Task: estimate the PBEsol result for Nb4MoIr3 [I4/mmm].
Answer: lowest optical phonon frequency at Γ (imaginary shown as negative) -95.82 cm⁻¹

Task: estimate the PBEsol result for Nb12WO33 [C2] (-0.5% biaxial strain in the (100) plane).
Answer: calculated direct gap E_g,dir 2.199 eV

Q: What does TM give for W4NiGaS8 [#216]?
A: The calculated energy band gap is 0.00 eV.

Q: What does SevenNet-l3i5 (machine-learned potential) give for Cd6Zn [R-3]?
A: The lowest optical phonon frequency at Γ (imaginary shown as negative) is 31.45 cm⁻¹.

Task: estimate the vdW-DF3-opt1 result for KNbS3 [Amm2] (remark: without LO-TO splitting).
Answer: top zone-centre optical mode 425 cm⁻¹

Task: estimate the rev-vdW-DF2 result for SnSb2Te4 [R-3m] (-0.75% uniaxial strain along [1-100]) (remark: doubtful: the gap is so narrow that the bands may be crossed or inverted).
Answer: calculated direct gap E_g,dir 0.073 eV

Task: estimate the r2SCAN result for Ag2CdSiS3Te [Cm] (+2.4% biaxial strain in the (001) plane, other dimensions held).
Answer: electron effective mass 0.17 m_0

Q: What does r2SCAN give for Zr4NO [I41md] (-1% uniaxial strain along [001]) (remark: doubtful: the average over energy may be far from the value at the Fermi level itself, and can even change the other way)?
A: The near-Fermi-level density of states (DOS, window half-width ≈ 0.4 eV) is 0.452 states/eV per atom.

Task: estimate the PBEsol result for Al2NO [#166].
Answer: calculated energy band gap 0.00 eV

Task: estimate the SOGGA result for Ta2SnTe4 [#44] (fixed Ta2SnSe4 cell).
Answer: calculated energy band gap 0.00 eV

Task: estimate the PBEsol result for GaFeTa2O8 [#8].
Answer: net spin moment 0.42 μ_B/atom

Q: What does r2SCAN give for Cu6ZnO8 [#225] (uniaxial [111] strain of -0.5%)?
A: The average volume per atom is 12.2 Å^3/atom.

Task: estimate the RPA@r2SCAN result for Mo2TiSiC4 [P3m1].
Answer: formation enthalpy 0.23 eV/atom

Q: What does PET-OMAD-S (machine-learned potential) give for Be3CdCu3S7 [#160]?
A: The formation enthalpy is -0.58 eV/atom.

Q: What does HSE06+D3 give for TiPt2SSe5 [#8] (fixed HfPt2SSe5 cell)?
A: The calculated energy band gap is 0.96 eV.

Q: What does PBEsol give for MgPb3Sn2S6 [#156] (fixed MgPb3Sn2Se6 cell) (remark: doubtful: the gap is so narrow that the bands may be inverted)?
A: The electron effective mass is 0.25 m_0.

Task: estimate the PBEsol result for Fe5Co2Sn [#139].
Answer: formation enthalpy 0.04 eV/atom

Q: What does HSE06 give for SiO2 [Cc]?
A: The average volume per atom is 15.7 Å^3/atom.
In the lab, SiO2 (Cc) shows a volume of 14.74 Å³/atom (diffraction).

Q: What does MS1 give for thortveitite-type In2Si2O7?
A: The average volume per atom is 12.1 Å^3/atom.
As measured, In2Si2O7 (C2/m) has a volume of 11.89 Å³/atom (300 K, diffraction).

Q: What does PET-OMAD-S (machine-learned potential) give for TaCu3 [Fm-3m]?
A: The arithmetic mean of the Voigt and Reuss shear moduli is 35.02 GPa, the E_Hill is 98.52 GPa, the elastic modulus C11 is 269.2 GPa, the elastic modulus C12 is 86.25 GPa, the elastic modulus C13 is 172.3 GPa and the elastic modulus C33 is 184.8 GPa.

Q: What does TASK give for V3Pd7 [C2/m] (no spin)?
A: The calculated energy band gap is 0.00 eV.

Task: estimate the HSE06 result for ZnSb2SeSCl2 [#8] (remark: doubtful: it includes the strain energy of another functional's geometry).
Answer: formation enthalpy -0.52 eV/atom

Task: estimate the r2SCAN result for Ba3La6Fe2Co [P-31m].
Answer: density 5.397 g/cm3, mean nearest-neighbour distance 3.107 angstrom, a 7.180 angstrom, unit-cell parameter c 9.761 angstrom and average distance from the Fe site to its 6 nearest neighbors 2.756 angstrom

Task: estimate the v2-sregTM result for AgScSeS [R3m].
Answer: electron effective mass 1.26 m_0